First-principles data

formula; symmetry; system; measured; functional; remark; highest zone-center phonon frequency [cm-1]
KYSe2; R-3m; -; -; DFT (PBEsol); without LO-TO splitting; 211
MgCd2S3; P3m1, #156; -; -; PET-OMAD-S (machine-learned potential); without LO-TO splitting; 351
CaF2; Fm-3m, #225; -; highest zone-centre phonon = 320 cm⁻¹ (fluorite, Raman spectroscopy); DFT (PBEsol); without LO-TO splitting; 320
zinc-blende CdTe; F-43m; +1% biaxial strain in the (001) plane; unstrained CdTe (F-43m): highest zone-centre phonon = 141 cm⁻¹ (Raman scattering); Stillinger-Weber (force field); without LO-TO splitting; 169
HfN; P6_3/mmc, #194; -; -; PET-OMat-S (machine-learned potential); without LO-TO splitting; 631
B2 MgAg; Pm-3m; -; -; DFT (PBEsol); without LO-TO splitting; 209
SnAg3; Pm-3m, #221; -; -; DFT (PBEsol); without LO-TO splitting; 150
hcp Hf; -; shear strain of +3% between the [0001] and [11-20] directions; -; PET-OMAD-S (machine-learned potential); without LO-TO splitting; 110
TiNbCN; I41md; -; -; DFT (r2SCAN); without LO-TO splitting; 659
L21 SnPd2Y; -; -; -; DFT (PBEsol); without LO-TO splitting; 175
B1 VC; -; -; -; DFT-LDA; without LO-TO splitting; 587
PtTiSi; Pnma, #62; -; -; DFT (PBEsol); without LO-TO splitting; 452
Mo3Ta; Pm-3m, #221; -; -; DFT (PBEsol); without LO-TO splitting; 222
B1 TaC; -; -; -; PET-OMAD-S (machine-learned potential); without LO-TO splitting; 563
LuCdGe; P63mc; -; -; DFT (PBEsol); without LO-TO splitting; 190
NbZrSi; P3m1, #156; -; -; DFT (PBEsol); without LO-TO splitting; 405
BiNaSe2; R-3m, #166; -; -; PET-OMAD-S (machine-learned potential); without LO-TO splitting; 164
Nb2WTa; Fm-3m, #225; -; -; DFT (r2SCAN); without LO-TO splitting; 218
AlB2-type LuB2; P6/mmm; -; -; DFT (r2SCAN); without LO-TO splitting; 685
rock-salt TiC; -; -; -; DFT (PBEsol); without LO-TO splitting; 539
alpha-Sn; -; (001) biaxial strain, ε = +1.5%; Sn (diamond cubic (alpha-Sn), Fd-3m): highest zone-centre phonon = 198 cm⁻¹ (film, 300 K, Raman spectroscopy); MACE-MPA-0 (machine-learned potential); without LO-TO splitting; 158
NaCsS; P4/nmm, #129; external pressure of 1.5 GPa; -; DFT (PBEsol); without LO-TO splitting; 228
AlYN2; P3m1, #156; -; -; DFT-LDA; without LO-TO splitting; 722
ordered Zr0.5Ti0.5N; P-6m2, #187; -; -; MACE-MPA-0 (machine-learned potential); without LO-TO splitting; 594